First-principles data

With DFT (LDA), we obtain for BeCd2ZnTe4 (R3m) a theoretical direct gap Eg,dir of 0.807 eV.
With DFT-HSE06, we obtain for Ti3Rh (Fm-3m) (remark: not the ground state) a spin polarisation in the vicinity of the Fermi level of -43.60 %, an arithmetic mean of the Voigt and Reuss shear moduli of 76.80 GPa, a Young's modulus (Voigt–Reuss–Hill average) of 197.9 GPa, a single-crystal elastic constant C11 of 288.4 GPa, a single-crystal elastic constant C12 of 90.01 GPa and a single-crystal elastic constant C44 of 64.67 GPa.
Calculations on TiRhPtAl (I-4m2) with DFT (LDA) (remark: doubtful: the average over energy may be far from the value at the Fermi level itself, and can even change the other way) yield an electronic DOS in a window of about ±0.2 eV centered on the Fermi energy of 0.529 states/eV per atom.
With DFT-HSE06, we obtain for Au2Ga2SSe3 (C2) (remark: doubtful: this method may have relaxed the cell to another structure than the given one) a theoretical direct gap Eg,dir of 1.908 eV and a hole effective mass (harmonic mean over directions) of 0.513 m_0.
With DFT-PBEsol, we obtain for KVCl6 (R-3) (in the unit cell of RbVCl6) (remark: without LO-TO splitting) a highest Γ-point phonon frequency of 341 cm-1.
Calculations on LiPbBr3 (P21/m) with DFT-PBEsol yield an electron effective mass of 0.54 m_0.
Calculations on CuRh3 (P4/mmm) (in the unit cell of IrRh3) with DFT-PBEsol yield a ρ0λ within the basal plane of 5.488 10⁻¹⁶ Ω m² and a c-axis resistivity–mean free path product of 7.917 10⁻¹⁶ Ω m².
Calculations on Cu4TiTeS3 (Cm) with PET-OMAD-S (machine-learned potential) yield a polycrystalline transverse sound velocity of 2.534 km/s and a θD from elastic constants of 321.5 K.
With PET-OMAD-S (machine-learned potential), we obtain for SnGeSi (C2/m) (-2.4% biaxial strain in the (100) plane) an atomic volume of 24 Å^3/atom.
Calculations on Li2AlO2F (P-3m1) with DFT-PBEsol yield a lowest q = 0 optical phonon frequency ν_opt (minus sign if imaginary) of 153.8 cm-1, a mean clamped-ion dielectric constant of 2.751, a κl,avg (300 K) of 14.42 W m⁻¹ K⁻¹, a κph(300 K) perpendicular to the c axis of 18.20 W m⁻¹ K⁻¹, a c-axis lattice thermal conductivity at 300 K of 6.863 W m⁻¹ K⁻¹ and a directionally averaged lattice thermal conductivity at 300 K without isotope scattering of 14.66 W m⁻¹ K⁻¹.
Calculations on ordered CdSe0.6Te0.4 (Imm2) (under biaxial strain of +0.8% in the (010) plane) with DD-r2SCANH+SOC yield a theoretical band gap of 1.4 eV. In experiments on CdSe0.6Te0.4 (hexagonal, P63mc), the band gap is 1.55 eV (film, optical absorption).
With evGW0@r2SCAN, we obtain for CdB2GeO6 (R-3) a theoretical band gap of 6.2 eV.
With DFT-PBEsol, we obtain for InGa3SbAs3 (Amm2) a lowest q = 0 optical phonon frequency ν_opt (minus sign if imaginary) of 44.07 cm-1.
With DFT-r2SCAN, we obtain for Cd5PbS4Se2 (P3m1) an E_f of -0.7 eV/atom.
Calculations on NbCdGa2 (P4/mmm) with DFT-HSE06 yield a theoretical band gap of 0.0 eV.
Calculations on FeSi-type cobalt monosilicide (ε = +2.4% along [110], all other strain components zero) with HSE12s yield an energy difference ΔE with respect to the unstrained lattice of 7.061 meV atom⁻¹ and an axial stress under uniaxial loading (tensile positive) of 9.235 GPa.
With DFT-r2SCAN, we obtain for Au2HPS4 (P1) an atomic volume of 24 Å^3/atom.
Calculations on CrRh (Pmma) with DFT (LDA) yield an electronic DOS in a window of about ±0.2 eV centered on the Fermi energy of 1.026 states/eV per atom and an average electron speed at the Fermi level of 3.441 10⁵ m/s.
With DFT-PBEsol, we obtain for ordered Ga0.4Al0.6Sb (I-4m2) (remark: without LO-TO splitting) a highest Γ-point phonon frequency of 333 cm-1.
With SCAN, we obtain for W2Co (Fmmm) a theoretical band gap of 0.0 eV.
Calculations on Pd4InGaAl4 (C2/m) (ε = -3% along [001], all other strain components zero) with DFT-r2SCAN (remark: without LO-TO splitting) yield a highest Γ-point phonon frequency of 347 cm-1.
With DFT-HSE06, we obtain for Zr3NbC4 (Cmmm) an E_f of -1.0 eV/atom.
With HISS+SOC, we obtain for LuNi3Cu2 (P6/mmm) an atomic volume of 13 Å^3/atom.
Calculations on bcc strontium with RPA@r2SCAN yield an energy relative to the face-centred cubic (fcc) structure of 15.70 meV atom⁻¹.